First-principles data

BeMgCd2Te2Se2 [Cmm2] | HSE06 | computed Eg: 2.0 eV
GaSeI [P21/m] | DD-RSH-CAM | computed smallest direct gap: 2.522 eV
Ag₄V₃ [P6/mmm] | vdW-DF-cx | mean density of states in a window of roughly ±0.2 eV centred on EF: 0.693 states/eV per atom
VZrI₆ [P3̄1m], at 8 GPa | rVV10 (remark: not the ground state) | largest on-site spin moment: 2.160 μB
Pb₂C [I4̄m2] | LDA | computed Eg: 0.0 eV
CuNiY₂ [Amm2] | PBEsol | electron-phonon resistivity at 300 K: 23 μΩ·cm
GaAl2B2N5 [Cm], +3.6% shear strain between [001] and [010] | optB88-vdW | computed smallest direct gap: 3.257 eV
InMg₇ [Fm3̄m] | SOGGA (remark: without LO-TO splitting) | maximum zone-center phonon frequency (no LO-TO splitting): 263 cm-1
PbSr₂O₄ [Cmce], on the lattice of Sr2SnO4 | PBEsol | average high-frequency dielectric constant: 4.582 | static refractive index n(0) averaged over directions: 2.141
CdRb₂F₂I₂ [I4/mmm], -1.5% biaxial strain in the (001) plane, other dimensions held | PBEsol | lowest ω_opt(Γ) (< 0 if imaginary): 37.54 cm-1 | average high-frequency dielectric constant: 3.493 | static refractive index n(0) averaged over directions: 1.869 | linear birefringence (e-ray index minus o-ray index): 0.158
IrKSe₂ [R3̄m] | r2SCAN | conduction-band effective mass: 0.34 m_e
ZrTaC [P3m1], on the lattice of HfZrC | WC | mean density of states in a window of roughly ±0.2 eV centred on EF: 1.181 states/eV per atom | Fermi-surface average of vF: 2.296 10⁵ m/s
antiperovskite AgMn₃N [Pm3̄m] | BEEF-vdW (remark: not the ground state) | V/N: 13 A^3/atom; vs experiment: volume 12.99 Å³/atom (diffraction)
MnFe2Rh [I4/mmm] | LDA | net magnetization: 0.4 μ_B/atom
BN [Fmm2], +2% biaxial strain in the (010) plane, other dimensions held | non-SCC DFTB+LJ (tight binding) | computed smallest direct gap: 3.795 eV; vs experiment: BN (hexagonal (layered), P63/mmc): smallest direct gap 6.42 eV (film, 300 K, photocurrent excitation spectroscopy)
Bi2Sb2S3Se3 [R3m] | rVV10 | hole eff. mass (directional harmonic avg.): 0.406 m_e
AuAsO₄ [I4̄] | PBEsol | V/N: 14 A^3/atom
CdP2O6 [P-31m] | PET-MAD-S 1.6 (machine-learned potential) (remark: without LO-TO splitting) | maximum zone-center phonon frequency (no LO-TO splitting): 906 cm-1
TiZr₄TaN₆ [P4mm] | AM05 | mean density of states in a window of roughly ±0.4 eV centred on EF: 0.371 states/eV per atom
InTmGd [P6₃/mmc] | HISS | net magnetization: 2.7 μ_B/atom
BiSF [P3m1] | HSE06+D3 (remark: doubtful: it relaxed to a cell whose proportions differ from the given one's by over 8%; without LO-TO splitting) | maximum zone-center phonon frequency (no LO-TO splitting): 285 cm-1
PtLi₂O₃ [C2/m], +1.5% uniaxial strain along [100] | r2SCAN | cell length a: 5.273 Å | b: 8.936 Å | lattice constant c: 5.075 Å | density: 7.625 g/cm³ | mean nearest-neighbor separation: 2.056 Å | d_min(Pt–first shell): 2.027 Å; vs experiment: PtLi2O3 (C2/m): a = 5.184 Å (on the paper's own axes)
YNaAs₂O₇ [C2], +2% uniaxial strain along [100], other dimensions held | LDA | computed smallest direct gap: 3.776 eV
MoTiCN [P31m] | r2SCAN | formation enthalpy: -0.6 eV per atom
Y₃LaP₄ [Pm3̄m] | r2SCAN | V/N: 24 A^3/atom
stannite SnCoAg₂S₄ | r2SCAN+rVV10 (remark: not the ground state) | formation enthalpy: -0.4 eV per atom
HgCd₂Be₂S₅ [R3m] | r2SCAN (remark: without LO-TO splitting) | maximum zone-center phonon frequency (no LO-TO splitting): 631 cm-1
Ni₃La₂Si [P6̄m2] | PBEsol | electron-phonon resistivity at 300 K: 39 μΩ·cm
GdSiO [C2/m] | r2SCAN | bulk modulus B0: 109 GPa
Zn₃CdBe₃S₇ [R3m] | HISS | computed smallest direct gap: 3.458 eV
Sc₂Te₃ [P2₁/m] | SCAN+rVV10 | hole eff. mass (directional harmonic avg.): 0.232 m_e
Ga₃CuAs₂Se₂ [P4̄m2] | PBEsol+D3(BJ) | V/N: 22 A^3/atom